Computed values

| Formula | Symmetry | Case | Functional | Remark | Result | measured |
|---|---|---|---|---|---|---|
| Ga2AlN2P | Imm2, no. 44 | neutral antisite P on the N sublattice, 30-atom host supercell | B3LYP | - | calculated widest gap near the Fermi level 1.789 eV; calculated gap between filled and empty levels 1.789 eV | - |
| Cs3CdBr5 | I4/mcm, no. 140 | Ga incorporated on the Cd sublattice, 1-in-4 replacement | HISS | - | calculated widest gap near the Fermi level 2.622 eV; calculated gap between filled and empty levels 1.380 eV; net spin moment of the cell 1 μB; largest spin moment on one atom 0.331 μB | - |
| monoclinic digallium trisulfide | - | Mn incorporated on the Ga sublattice (site 1 of 2), 1-in-24 replacement | r2SCAN+rVV10 | - | calculated widest gap near the Fermi level 2.007 eV; calculated gap between filled and empty levels 0.157 eV | undoped Ga2S3 (α, monoclinic, Cc): optical gap 3.44 eV |
| Ba2LaRuO6 | R-3, no. 148 | neutral Co in an interstitial position, 30-atom host supercell | r2SCAN+rVV10 | not the ground state | calculated widest gap near the Fermi level 0.402 eV; calculated gap between filled and empty levels 0.000 eV | - |
| spinel ZnGa2O4 | Fd-3m | - | DFT (LDA) | - | calculated widest gap near the Fermi level 2.571 eV; calculated gap between filled and empty levels 2.571 eV | - |
| K3Au3As2 | R-3m | neutral K vacancy (14-fold site), 32-atom cell | DFT (r2SCAN) | - | calculated widest gap near the Fermi level 1.324 eV; calculated gap between filled and empty levels 0.000 eV | - |
| Zn5Se4Te | Imm2, no. 44 | neutral Li in an interstitial position, 30-atom host supercell | DFT (r2SCAN) | - | calculated widest gap near the Fermi level 1.490 eV; calculated gap between filled and empty levels 0.000 eV | - |
| hexagonal GeSb4Te7 | P-3m1 | Pd substituting for Ge, 1 in 4 | r2SCANh | - | calculated widest gap near the Fermi level 0.409 eV; calculated gap between filled and empty levels 0.000 eV | GeSb4Te7 (amorphous): optical gap 0.5 eV (film, optical transmission) |
| NaH3PNO3 | P63 | - | HISS | - | calculated widest gap near the Fermi level 8.100 eV; calculated gap between filled and empty levels 8.100 eV | - |
| 8H-SiC | P63mc | Zn substituting for Si (site 4 of 4), 3.12% Zn | GAM | doubtful: the moment doesn't fit the electron count, so bands are partly filled on this k-mesh | calculated widest gap near the Fermi level 1.576 eV; calculated gap between filled and empty levels 0.000 eV | undoped SiC (8H, P63mc): band gap 2.86 eV (indirect, exciton gap) |
| Ba2Ag5BiS6 | C2/m, no. 12 | As incorporated on the S sublattice (next to 3 Ag, 2 Ba and 1 Bi), 16.7% As-doped | hybrid DFT (HSE06) | - | calculated widest gap near the Fermi level 0.999 eV; calculated gap between filled and empty levels 0.000 eV | - |
| MgBi2O4 | C2/m, no. 12 | As incorporated on the O sublattice (next to 1 Bi and 2 Mg), 1-in-16 replacement | DFT (r2SCAN) | doubtful | calculated widest gap near the Fermi level 0.530 eV | - |
| zircon-type ZrSiO4 | - | Rh incorporated on the Si sublattice, 1-in-6 replacement | hybrid DFT (HSE06) | doubtful | calculated widest gap near the Fermi level 2.526 eV | undoped ZrSiO4 (I41/amd): band gap 7.1 eV (estimate from synchrotron-excited luminescence spectra) |
| BaInVF6 | P3m1, no. 156 | neutral vanadium self-interstitial, 27-atom host supercell | DFT (r2SCAN) | - | calculated widest gap near the Fermi level 1.653 eV; calculated gap between filled and empty levels 0.000 eV | - |
| K2TaNbO6 | I4mm, no. 107 | vanadium incorporated on the Nb sublattice, 1-in-4 replacement | MS1 | doubtful: the cells may differ in a second way, such as a distortion that only some of them made, so their differences needn't come from the stated change | calculated widest gap near the Fermi level 2.324 eV; calculated gap between filled and empty levels 2.324 eV | undoped KTa0.5Nb0.5O3 (alloy): band gap 3.6 eV |
| Ge2Bi2Te5 | R3m | In substituting for Ge (site 2 of 2), 1 in 8 | r2SCANh | - | calculated widest gap near the Fermi level 0.382 eV; calculated gap between filled and empty levels 0.031 eV; net spin moment of the cell 1 μB; largest spin moment on one atom 0.108 μB | - |
| Li6CuB4O10 | P1, no. 1 | - | TPSS | - | calculated widest gap near the Fermi level 2.661 eV; calculated gap between filled and empty levels 1.308 eV | - |
| In2TeSe | Cm | I substituting for Se, 1 in 9 | HSE06+D3(BJ) | - | calculated widest gap near the Fermi level 0.977 eV; calculated gap between filled and empty levels 0.000 eV | - |
| Sr2AuBiO6 | C2/m, no. 12 | neutral Bi self-interstitial, 50-atom host supercell | AM05 | - | calculated widest gap near the Fermi level 0.986 eV; calculated gap between filled and empty levels 0.114 eV | - |
| NaSrRhF6 | P312, no. 149 | neutral Cu in an interstitial position, 27-atom host supercell | DD-r2SCANH | - | calculated widest gap near the Fermi level 6.388 eV; calculated gap between filled and empty levels 6.388 eV; net spin moment of the cell 1 μB; largest spin moment on one atom 0.589 μB | - |
| LaCu4Ga | F-43m, no. 216 | - | r2SCAN0+SOC | - | calculated widest gap near the Fermi level 1.097 eV; calculated gap between filled and empty levels 1.097 eV | - |
| Cd3ZnS4 | Pm, no. 6 | neutral S vacancy (site 6 of 8), 32-atom host supercell | DFT-PBEsol | - | calculated widest gap near the Fermi level 1.453 eV; calculated gap between filled and empty levels 1.453 eV | - |
| zinc metasilicate | Ibam, no. 72 | Sn incorporated on the Si sublattice, 8.33% Sn-doped | SG4 | - | calculated widest gap near the Fermi level 3.085 eV; calculated gap between filled and empty levels 3.085 eV | - |
| andalusite (Al2SiO5) | - | Bi incorporated on the Al sublattice (6-fold site), 1-in-8 replacement | WC | - | calculated widest gap near the Fermi level 3.726 eV; calculated gap between filled and empty levels 3.726 eV | undoped Al2SiO5 (andalusite, Pnnm): band gap 9.2 eV (300 K, normal-incidence specular reflectance) |
| Rb2CdSnCl6 | R-3, no. 148 | Ba incorporated on the Rb sublattice, 1-in-8 replacement | DFT-PBEsol | - | calculated widest gap near the Fermi level 2.043 eV; calculated gap between filled and empty levels 0.000 eV | - |
| arsenopyrite-type iridium dinitride | - | Ta incorporated on the Ir sublattice, 1-in-12 replacement | DFT (r2SCAN) | - | calculated widest gap near the Fermi level 0.325 eV; calculated gap between filled and empty levels 0.325 eV | - |
| SrCl4 | P-1, no. 2 | I incorporated on the Cl sublattice (site 3 of 4), 1-in-24 replacement | hybrid DFT (HSE06) | - | calculated widest gap near the Fermi level 3.523 eV; calculated gap between filled and empty levels 3.523 eV | - |
| HfZr3S4Se4 | P1, no. 1 | - | HSE06+D3(BJ) | - | calculated widest gap near the Fermi level 1.203 eV; calculated gap between filled and empty levels 1.203 eV | - |
| Pt2SSe3 | - | neutral Pt vacancy (next to 2 S and 4 Se) in a sheet, 24-atom host supercell | HISS | - | calculated widest gap near the Fermi level 1.391 eV; calculated gap between filled and empty levels 1.391 eV | - |
| BaLa2ZnO5 | I4/mcm, no. 140 | Sr incorporated on the Ba sublattice, 1-in-4 replacement | hybrid DFT (HSE06) | - | calculated widest gap near the Fermi level 4.700 eV; calculated gap between filled and empty levels 4.700 eV | BaLa2ZnO5 (I4/mcm): optical gap 4.7 eV (roughly, from a Tauc plot for an indirect gap, at an unstated temperature, by diffuse reflectance, on a powder) |
| ZnCN2 | R-3m | - | vdW-DF3-opt2 | - | calculated widest gap near the Fermi level 1.970 eV; calculated gap between filled and empty levels 1.970 eV | ZnCN2 (I-42d): band gap 4.32 eV (indirect gap) |
| Sb2Se2Te | R3m, no. 160 | - | hybrid DFT (HSE06) | - | calculated widest gap near the Fermi level 0.623 eV; calculated gap between filled and empty levels 0.623 eV | - |